## Mo₂ReSSe₅ (Cm), free-standing 2D crystal, 2 layers
HISS results
calculated band gap: 0.00 eV

## ScAsS₄ (I4̄)
WC results
calculated band gap: 1.18 eV

## PdSnSe₃ (P2₁/m), free-standing 2D crystal, 1 layer
HSE06+D3(BJ) results
calculated band gap: 0.00 eV

## SrRh₂Zn₂ (I4/mmm), (100) face, 8.5 Å film
DFT-HSE06 results
calculated band gap: 0.00 eV

## Sr₂MnO₃F (P4/nmm), (100) face, 3.8 Å film
r²SCAN+rVV10 results
remark: not the ground state
calculated band gap: 0.45 eV

## InAl₂P₂Sb (Imm2), (100) face, 12.3 Å film
DFT-HSE06 results
calculated band gap: 1.27 eV

## CaMnRuGe₂ (I4̄m2)
DFT (LDA) results
calculated band gap: 0.00 eV

## Zn2PAt (I-42d), (110) surface, 4.2 Å film
DFT-PBEsol results
calculated band gap: 2.32 eV

## SrPo (Fm-3m), (001) surface, 16.9 Å film
DFT (LDA) results
calculated band gap: 1.61 eV

## bismuth sulphide (Bi₂S₃) (R3̄c), (0001) face, 6.2 Å film
HSE12 results
calculated band gap: 1.91 eV
expt.: bulk Bi2S3 (orthorhombic, Pnma): band gap 1.3 eV

## Cs4Pb4I7Cl5 (Pm)
r²SCAN0 results
calculated band gap: 4.20 eV

## PtNi₂Ag₃O₆ (C2/m), (010) face, 4.5 Å film
DFT-PBEsol results
calculated band gap: 0.00 eV

## NiVO₄ (C2/c)
DFT-HSE06 results
calculated band gap: 1.93 eV

## Cd₃Zn₂S₃Te₂ (I4̄m2), (100) face, 8.4 Å film
DFT-HSE06 results
calculated band gap: 1.86 eV

## MoIr3 (P63/mmc), (0001) surface, 4.4 Å film
DFT-HSE06 results
calculated band gap: 0.00 eV

## AgAl₆ (I4/mmm)
DFT-PBEsol results
calculated band gap: 0.00 eV

## Au₂Sb (P6₃/mmc), (112̄0) face, 8.3 Å film
DFT-HSE06 results
calculated band gap: 0.00 eV

## Mg3TiRh4 (R-3m), (11-20) surface, 8.7 Å film
r²SCAN+D3(BJ) results
calculated band gap: 0.00 eV

## ScHf₃Pt₂ (Pmc2₁)
BLYP results
calculated band gap: 0.00 eV

## Zr₃PdNi₃P₄ (Pm)
DFT-HSE06 results
calculated band gap: 0.00 eV

## Nb₂WTiC₄ (R3m)
DFT-PBEsol results
calculated band gap: 0.00 eV

## InAl₃As₂Sb₂ (P3m1)
MS-B86bl results
remark: doubtful: the gap is so narrow that the bands may be crossed or inverted
calculated band gap: 0.08 eV

## HfNbAu (P4/nmm), (100) surface, 8.5 Å film
DFT-HSE06 results
calculated band gap: 0.00 eV

## CaI2 (R-3m), sheet, 2 layers
HSEsol results
calculated band gap: 4.87 eV
expt.: bulk CaI2 (P-3m1): band gap 6.0 eV

## Hf₂N₂Se (P3̄m1)
DFT-HSE06 results
calculated band gap: 1.45 eV

## NiBi₄ (P4/nbm), (101) face, 9.0 Å film
DFT-HSE06 results
calculated band gap: 0.00 eV

## Co5Pd (P4/mmm)
MS-B86bl results
calculated band gap: 0.00 eV

## HfFeGe (I4/mmm)
r²SCAN+rVV10 results
calculated band gap: 0.00 eV

## PdAg₅Sn₂ (P3m1), (112̄0) face, 7.7 Å film
DFT-HSE06 results
calculated band gap: 0.00 eV

## Ti₃Ag (P4/nmm)
HSE03 results
calculated band gap: 0.00 eV

## NiBiTe (P3m1), (112̄0) face, 12.0 Å film
SG4 results
calculated band gap: 0.00 eV

## Zr2NbTe6 (C2/m), sheet, 1 layer
DFT-r2SCAN results
calculated band gap: 0.00 eV